Computed values

Measurements on bulk BP (adamantine, F-43m) find a band gap of 2.0 eV (300 K). HSE06@PBE gives zinc blende BP(110) surface (space group F-43m) (film thickness 16.1 Å) a theoretical bandgap of 1.2 eV.

LDA gives ordered InP0.5Sb0.5(11-20) surface (space group R3m) (film thickness 4.4 Å) a theoretical bandgap of 1.5 eV.

r2SCANh gives Ga3AlSeS3 (space group P3m1) a theoretical bandgap of 2.2 eV.

In experiments on bulk AlP (F-43m), the band gap is 2.42 eV (298 K). PBEsol predicts that the (11-20) surface of wurtzite AlP (space group P63mc) (9.7 Å film) has a theoretical bandgap of 1.8 eV.

r²SCAN gives WIn3Al3O12 (space group R3) a theoretical bandgap of 3.2 eV.

HSE06@PBE predicts that a thin (110)-oriented layer of InSb (thickness ≈ 12 Å, Bi substituted for the outermost Sb) has a theoretical bandgap of 1.0 eV.

r²SCAN predicts that Hf2SrBaO6 (space group Cmmm) has a theoretical bandgap of 4.2 eV.

PBE predicts that ordered Hf0.5Zr0.5O2(010) surface (space group Cmmm) (film thickness 13.8 Å) has a theoretical bandgap of 3.4 eV.

LDA gives the (110) surface of MgV2O6 (space group C2/m) (9.6 Å film) a theoretical bandgap of 2.5 eV.

Measurements on In0.5Ga0.5N (alloy, wurtzite, P63mc) find a band gap of 1.75 eV (film, 295 K, optical absorption). SCAN gives ordered In0.5Ga0.5N(010) surface (space group Cm) (film thickness 5.0 Å) a theoretical bandgap of 0.9 eV.

HSE06 gives a nanosheet of Si3H (outermost H replaced by F) a theoretical bandgap of 1.6 eV.

revPBE gives ordered Si1.5Ge1.5N4 (space group Pm) a theoretical bandgap of 3.4 eV.